{"compound": "Na₃Fe₃PtO₈", "space_group": "R3̄m, #166", "method": "PET-OMat-S (machine-learned potential)", "remark": "not the ground state", "volume [Å³ per atom]": 12}
{"compound": "AgCuSn2", "space_group": "P-3m1", "method": "SevenNet-0 (machine-learned potential)", "volume [Å³ per atom]": 22}
{"compound": "ZrWN₂", "space_group": "P4/mmm, #123", "system": "at 4.5 GPa", "method": "LAK", "computed band gap [eV]": 0.0}
{"compound": "zircon (ZrSiO₄)", "method": "r2SCAN", "hole mass (harmonic mean over directions) [m_e]": 2.347}
{"compound": "PbMgSeTe", "space_group": "R3m, #160", "method": "MACE-MPA-0 (machine-learned potential)", "bulk modulus [GPa]": 42}
{"compound": "Ca₃Ag₃PAs₂", "space_group": "P6̄, #174", "method": "AM05", "computed band gap [eV]": 0.0}
{"compound": "Si₃C₂Ge", "space_group": "Imm2, #44", "method": "PBEsol", "volume [Å³ per atom]": 13}
{"compound": "TiMoTe₄", "space_group": "P2/m, #10", "method": "PBE", "density of states within about 0.2 eV of the Fermi level [states/eV per atom]": 0.743}
{"compound": "Ga₂PAs", "space_group": "Cm, #8", "system": "uniaxially strained by +3% along [100]", "method": "PBEsol+D3", "volume [Å³ per atom]": 22}
{"compound": "Ta₂Nb₂V₃N₇", "space_group": "C2/m, #12", "system": "-1.2% equibiaxial strain in (001)", "method": "PET-OMAD-S (machine-learned potential)", "energy relative to the unstrained cell [meV/atom]": 2.982, "mean in-plane stress, positive in tension [GPa]": -3.965}
{"compound": "BaCaTi2O6", "space_group": "Fm-3m", "system": "+0.75% biaxial strain in the (111) plane", "method": "PBEsol", "remark": "doubtful: the result may have an error that comes from the set-up or the analysis", "mean electron mass [electron masses]": 0.56}
{"compound": "Sr₂HfNbO₆", "space_group": "P4/mmm, #123", "system": "same cell size and shape as Ba₂HfNbO₆", "method": "r2SCAN", "density of states at the Fermi level [states/eV per atom]": 0.275}
{"compound": "α-aluminium oxide", "method": "LDA", "volume [Å³ per atom]": 8, "measured": "volume = 8.49 Å³/atom (diffraction)"}
{"compound": "cubic perovskite lanthanum orthoferrite", "method": "r2SCAN", "net moment [μB per atom]": 0.8, "measured": "LaFeO3 (orthorhombic perovskite, Pnma): saturation moment per atom = 0.0088 μB (single crystal, in a saturating field, weak ferromagnetic moment of canted antiferromagnet, bulk)"}
{"compound": "Cu₂Cr₂PAs", "space_group": "P4mm, #99", "system": "shear strain of +5.4% between the [110] and [001] directions", "method": "revTPSS", "computed band gap [eV]": 0.0}
{"compound": "sodium lanthanum titanate", "space_group": "I4̄2m, #121", "method": "PBEsol", "volume [Å³ per atom]": 11}